Simulation summary

Calculations on Rb2InGaAs2O (Cm) (at 4 GPa) with rev-vdW-DF2 yield a calculated direct gap Eg,dir of 1.110 eV.
With r²SCAN, we obtain for Fr3KBr4 (Cmmm) a calculated bandgap of 4.36 eV.
Calculations on cubic Mg2Ge (+2% biaxial strain in the (111) plane, other dimensions held) with SCAN yield a strain energy per atom of 6.686 meV atom⁻¹ and an average in-plane stress (tensile positive) of 2.574 GPa.
Calculations on Ba2TiSnO6 (P4/mmm) (+0.75% uniaxial strain along [001]) with r²SCAN yield a length of lattice vector a of 4.066 Å, a c-axis length of 8.175 Å, a mass density of 6.599 g/cc, an average nearest-neighbor distance of 2.176 Å, a minimum first-shell distance around Sn of 2.033 Å and a d_max from Sn to its first coordination shell of 2.118 Å.
Calculations on Y5Nb2O12 (C2/m) (+2% biaxial strain in the (001) plane) with r²SCAN yield a cell volume per atom of 13.7 Å³ per atom.
Calculations on Mg2PbZnTe4 (Cm) with DSH yield a calculated direct gap Eg,dir of 2.362 eV.
Calculations on ordered Hf0.5Ti0.5Ag5 (I4/mmm) (+1% uniaxial strain along [001]) with r²SCAN yield a mean density of states in a window of roughly ±0.4 eV centred on EF of 0.551 states/eV per atom, a strain energy per atom of 0.358 meV atom⁻¹ and a uniaxial stress σ (positive in tension) of 0.524 GPa.
With MACE-MPA-0 (machine-learned potential), we obtain for Ba4MgAgSn4 (Cm) a cell volume per atom of 35.0 Å³ per atom.
When Mo3S4 (R-3) at ambient pressure is measured, the volume is 18.99 Å³/atom (diffraction). With PET-MAD-S 1.6 (machine-learned potential), we obtain for Chevrel-phase Mo3S4 (at 6 GPa) a cell volume per atom of 17.8 Å³ per atom.
With MACE-MPA-0 (machine-learned potential), we obtain for Al4PAsSb2 (Amm2) (at 1 GPa) a cell volume per atom of 25.1 Å³ per atom.
Calculations on an ultrathin sheet of InGa2TeSe2 (+3% uniaxial strain in its plane, at right angles to a shortest lattice vector) with PET-OMAD-S (machine-learned potential) yield a strain energy per atom of 4.758 meV atom⁻¹ and a 2D uniaxial stress σ (positive in tension) of 1.485 N/m.
With HSE, we obtain for cubic double perovskite Sr2CrNbO6 (spins ferromagnetic) (remark: doubtful: it includes the strain energy of another functional's geometry) an E_f of -2.96 eV/atom.
Calculations on RuCo2NiAl4 (P4/mmm) with GGA-PBEsol yield a bulk elastic modulus of 192 GPa.
With r²SCAN, we obtain for BaPtCdGa2 (I-4m2) (-1.5% uniaxial strain along [110]) a length of lattice vector a of 4.579 Å, a c-axis length of 10.98 Å, a mass density of 8.427 g/cc, an average nearest-neighbor distance of 2.817 Å, a minimum first-shell distance around Ba of 3.507 Å and a d_max from Ba to its first coordination shell of 3.575 Å.
With HSE06@PBE, we obtain for CsLuCdSe3 (Cmcm) a calculated direct gap Eg,dir of 2.979 eV.
With revTPSS, we obtain for Sr2Ru2CP2 (C2/m) (remark: doubtful: it includes the strain energy of another functional's geometry) an E_f of -0.68 eV/atom.